Simulation summary

CsGdHgSe₃ (Cmcm, orthorhombic) by r²SCAN → lattice constant a 4.308 Å, lattice constant b 16.127 Å, lattice constant c 11.182 Å; vs experiment: a = 4.276, b = 15.877, c = 11.114 Å (153 K, diffraction, on the paper's own axes)
NaLuS2 (R-3m) by GGA-PBE → lattice constant a 3.909 Å, lattice constant c 20.066 Å; vs experiment: a = 3.887, c = 19.706 Å (293 K, diffraction)
α-CsCl (Pm3̄m, cubic) by r²SCAN0 → lattice constant a 4.127 Å; vs experiment: a = 4.11 Å (CsCl type, 298 K)
Bi2MoO6 (P21/c) by PBE+U → lattice constant a 17.519 Å, lattice constant b 22.876 Å, lattice constant c 5.668 Å, cell angle β 90.55 degrees
ErSi2 (P6/mmm) by revPBE → lattice constant a 4.117 Å, lattice constant c 3.904 Å; vs experiment: a = 3.78 Å (hexagonal)
C15 LuFe₂ (Fd3̄m, cubic) by vdW-DF-cx → lattice constant a 7.019 Å; vs experiment: a = 7.215 Å (MgCu2 type)
USi₃ (Pm3̄m, cubic) by vdW-DF2 → lattice constant a 4.163 Å; vs experiment: a = 4.04 Å (Cu3Au type)
C15 TaV₂ by r²SCAN+D3 → lattice constant a 7.060 Å; vs experiment: a = 7.16 Å (diffraction)
Ba3Cr2O8 (R-3m) by revPBE+D3 → lattice constant a 5.771 Å, lattice constant c 21.402 Å; vs experiment: a = 5.757, c = 21.388 Å (diffraction)
zvyagintsevite (Pd₃Pb) by GGA-PBEsol → lattice constant a 4.037 Å; vs experiment: a = 4.022 Å (ordered Cu3Au type)
Cs₂SnP₂Se₆ (P2₁/c, monoclinic) by GGA-PBE → lattice constant a 10.474 Å, lattice constant b 13.431 Å, lattice constant c 11.315 Å, cell angle β 94.68 degrees
AlB2-type TaB₂ (P6/mmm, hexagonal) by GGA-PBEsol → lattice constant a 3.087 Å, lattice constant c 3.282 Å; vs experiment: a = 3.078, c = 3.265 Å (AlB2 type)
Ba3Gd2P4S16 (Pbcn) by r²SCAN+D4 → lattice constant a 19.175 Å, lattice constant b 10.295 Å, lattice constant c 12.684 Å; vs experiment: a = 19.127, b = 10.28, c = 12.648 Å (293 K, diffraction, on the paper's own axes)
clinopyroxene LiCrGe₂O₆ (P2₁/c, monoclinic) by revPBE → lattice constant a 9.735 Å, lattice constant b 8.898 Å, lattice constant c 5.472 Å, cell angle β 102.83 degrees; vs experiment: a = 9.792, b = 8.715, c = 5.335 Å (monoclinic pyroxene, low-temperature, 2 K, neutron powder diffraction, on the paper's own axes)
B2 TiOs (Pm-3m) by AM05 → lattice constant a 3.057 Å; vs experiment: a = 3.081 Å (B2)
DyCuGe (P6₃mc, hexagonal) by vdW-DF-cx → lattice constant a 4.219 Å, lattice constant c 7.102 Å; vs experiment: a = 4.231, c = 7.179 Å (polycrystal, 300 K, powder XRD)
WCl₆ (R3̄, rhombohedral) by GGA-PBE → lattice constant a 6.860 Å, lattice constant c 18.193 Å; vs experiment: a = 6.088, c = 16.68 Å (α)
L21 Ni₂TaAl by HSE → lattice constant a 5.933 Å; vs experiment: a = 5.96 Å
B20 ReSi by r²SCAN → lattice constant a 4.768 Å; vs experiment: a = 4.775 Å (powder)
CoSb₂O₆ (P4₂/mnm, tetragonal) by revPBE → lattice constant a 4.762 Å, lattice constant c 9.498 Å; vs experiment: a = 4.654, c = 9.28 Å (trirutile)
orthorhombic GdAlO₃ by AM05 → lattice constant a 5.318 Å, lattice constant b 7.434 Å, lattice constant c 5.230 Å; vs experiment: a = 5.29, b = 7.44, c = 5.25 Å (powder XRD, on the paper's own axes)
Cu₁₂Sb₄S₁₃ (I4̄3m, cubic) by optB88-vdW → lattice constant a 10.394 Å; vs experiment: a = 10.327 Å (tetrahedrite, 298 K, X-ray diffraction)
LiCuVO4 (Imma) by GGA-PBEsol → lattice constant a 5.624 Å, lattice constant b 5.717 Å, lattice constant c 8.780 Å; vs experiment: a = 5.662, c = 8.758 Å (orthorhombic, Imma setting, diffraction, on the paper's own axes)
half-Heusler ZrNiSn (F4̄3m, cubic) by HSE06+D3 → lattice constant a 6.010 Å; vs experiment: a = 6.113 Å (diffraction)